Computed values

K₂PtC₂ in No. 164 (uniaxial strain ε = +3% along [112̄0]) was studied in DFT-PBE (remark: without LO-TO splitting), where its top optical phonon equals 1779 cm-1. Measurements on unstrained K2PtC2 (P-3m1) find a highest zone-centre phonon of 1840 cm⁻¹ (powder, Raman). Al₃N₂Sb in No. 156 was studied in MACE-MPA-0 (machine-learned potential) (remark: doubtful: it relaxed to a cell whose proportions differ from the given one's by over 8%), where its volume equals 14.9 Å³/atom. Within mBJ, TiO₂-II (-3% biaxial strain parallel to (010)) (remark: doubtful) is found to have a mean electron mass of 1.61 m_e. Experiment gives unstrained TiO2 (anatase, I41/amd) an electron mass of 1 m_e (single crystal). Within LAK, PdAuSn₈ in No. 21 (+1.5% biaxial strain parallel to (001)) is found to have a density of states within about 0.2 eV of the Fermi level of 0.390 states/eV per atom. Y₂Sc₂InN₅ in No. 107 (+1% biaxial strain parallel to (001)) was studied in DFT-PBE, where its energy relative to the unstrained cell equals 2.575 meV/atom and its mean in-plane stress, positive in tension equals 3.050 GPa. ordered AlTe₀.₂₅Se₀.₂₅S₀.₅ in No. 156 (ordered P3m1 structure with 0% unlike-atom pairs) was studied in PBE+D3 (remark: doubtful: it includes the strain energy of another functional's geometry), where its energy relative to the P3m1 order with 25% unlike pairs equals 0.427 meV/atom. YS in No. 225 (lattice parameters set to YSe values) was studied in DFT-PBEsol, where its density of states within about 0.2 eV of the Fermi level equals 0.516 states/eV per atom, its mean Fermi velocity equals 7.837 10⁵ m/s, its Drude plasma energy (mean over directions) equals 6.261 eV and its resistivity times mean free path, ρλ (mean over directions) equals 10.75 10⁻¹⁶ Ω m². A 2D sheet of ordered ZrSe₁.₅S₀.₅ was studied in PBE0@PBE, where its ionization energy equals 6.46 eV. Within DFT-PBE, β-quartz SiO₂ (uniaxial strain ε = +3% along [11̄00]) (remark: doubtful) is found to have a hole mass (harmonic mean over directions) of 2.606 m_e. Pb2TiSnO6 in I4mm was studied in SCAN (remark: doubtful: it includes the strain energy of another functional's geometry), where its energy of formation equals -2.11 eV/atom. Al in I-43d was studied in DFT-PBEsol (remark: doubtful), where its density of states within about 0.2 eV of the Fermi level equals 0.399 states/eV per atom. antiperovskite Sc₃SnC (lattice parameters set to Sc₃AlC values) was studied in DFT-r2SCAN, where its bulk modulus equals 113 GPa.